Calculated properties

Compound  Symmetry  Case  Method  Remark  Result  observed
monoclinic MgCuO₂  P2₁/m, #11  In at the Cu position (InCu) (site 2 of 2), 1 in 8  r²SCAN  doubtful  energy of substitution -1.95 eV  -
rhombohedral PbCdSTe(11-20) slab  R3m, #160  4.3 Å film  RPBE  -  electron affinity χ 2.98 eV  -
hexagonal InGaS₂  P6₃mc, #186  under +1.5% of biaxial strain in the (0001) plane  LDA  -  calculated largest gap near EF 0.463 eV; calculated electronic gap between occupied and empty levels 0.463 eV  -
FeB-type hafnium monosilicide(100) slab  -  3.4 Å film  PBE  -  DOS near EF (about ±0.2 eV) 0.870 states/eV per atom  -
tetragonal LaFeSi(101) slab  P4/nmm, #129  10.5 Å film  MACE-MPA-0 (machine-learned potential)  -  surface energy γ 1.14 J/m²  -
CsPbBr2Cl  P4/mmm  -  MACE-MPA-0 (machine-learned potential)  -  ΘD (elastic) 135.6 K  -
chalcopyrite silver gallium telluride  -  -  PBEsol  -  atomic volume 29.9 Å³ per atom  volume 29.51 Å³/atom (diffraction)
Ti2CN  R-3m  F substituting for N, 1 in 7  r²SCAN  -  energy of substitution -0.93 eV  -
trigonal MgCdSe₂(11-20) slab  P3m1, #156  8.5 Å film  HSE06@PBE  -  valence band maximum below the vacuum level 6.60 eV  -
Ti3C2Si  P63/mmc  N substituting for C, 1 in 16  r²SCAN  -  DOS near EF (about ±0.4 eV) 0.307 states/eV per atom  -
orthorhombic MnZnPd₂(110) slab  Pmmm, #47  6.7 Å film  RPBE  -  calculated band gap 0.00 eV  -
hexagonal NaIn₂(10-11) slab  P6/mmm, #191  11.1 Å film  PBE+D3  -  DOS near EF (about ±0.2 eV) 0.471 states/eV per atom  -